Computed values

tetragonal LiYF₄ was studied in r2SCAN+SOC, where its cell volume per atom equals 11.9 A^3/atom. As measured, it has a volume of 11.93 Å³/atom (diffraction). Gd substituting for Hf in 1T-HfS2 [P-3m1] (1 in 9) was studied in r2SCAN+D3(BJ) (remark: doubtful), where its total spin moment m_s of the cell equals 6.915 Bohr magnetons and its maximum atom-resolved spin moment equals 6.754 Bohr magnetons. Within r2SCAN+SOC, the (1 0 1) surface plane of Ag₉Cu [P4/m, tetragonal] (t_film = 10.1 Å) (remark: doubtful: it includes the strain energy of another functional's geometry) is found to have a surface energy γ of 1.14 J m⁻². Within PET-MAD-S 1.6 (machine-learned potential), ordered Sn₀.₂Ge₀.₈Se₀.₈Te₀.₂ [R3m, rhombohedral] is found to have a heat of formation of -0.18 eV per atom.